Benchmark for GdFeO3-type LaTiO3

Volume
- calculated, MACE-MPA-0 (machine-learned potential): 12.52 Å³/atom
- calculated, PBE: 12.5 Å³/atom
- calculated, r2SCAN: 12.44 Å³/atom
- calculated, CHGNet 0.3.0 (machine-learned potential): 12.63 Å³/atom
- calculated, r2SCAN+rVV10: 12.31 Å³/atom
- calculated, r2SCANh: 12.46 Å³/atom
- calculated, PBEsol: 12.04 Å³/atom
- calculated, r2SCAN+D3(BJ)-ATM: 12.19 Å³/atom
- calculated, LDA: 11.75 Å³/atom
- calculated, SevenNet-l3i5 (machine-learned potential): 12.54 Å³/atom
- calculated, PET-MAD-S 1.6 (machine-learned potential): 12.27 Å³/atom
- calculated, r2SCAN+U: 12.61 Å³/atom
- calculated, HSE06: 12.46 Å³/atom
- calculated, PET-OMAD-S (machine-learned potential): 12.31 Å³/atom
- lab: 12.52 Å³/atom (diffraction)

Néel temperature
- calculated, r2SCAN+U: 40 K
- lab: 146 K (by SQUID magnetometry, on a nearly stoichiometric sample)
- lab: 140 K (perovskite, stoichiometric, approximate)
- lab: 150 K (perovskite, GdFeO3-type distortion, canted antiferromagnet)

Static dielectric constant
- calculated, PBEsol+U: 23.7
- lab: 20 (in the basal plane, dielectric spectroscopy)

Highest zone-center phonon (calculated without LO-TO splitting)
- calculated, PBEsol+U: 667 cm⁻¹
- calculated, r2SCAN+U: 655 cm⁻¹
- lab: 655 cm⁻¹ (300 K, polarized micro-Raman)

Band gap
- calculated, r2SCAN+D3(BJ)-ATM: 0.00 eV
- calculated, optPBE-vdW: 0.00 eV
- calculated, GW (G0W0 from HSE06): 2.10 eV
- calculated, TM: 0.00 eV
- calculated, r2SCAN+rVV10: 0.00 eV
- calculated, LAK: 0.00 eV
- calculated, HSE06: 1.72 eV
- calculated, optB88-vdW: 0.00 eV
- calculated, r2SCAN+U: 1.05 eV
- calculated, PBE: 0.00 eV
- calculated, LDA: 0.00 eV
- calculated, r2SCAN: 0.00 eV
- calculated, MS-PBEl: 0.00 eV
- calculated, PBEsol: 0.00 eV
- lab: 0.1 eV (300 K, optical conductivity)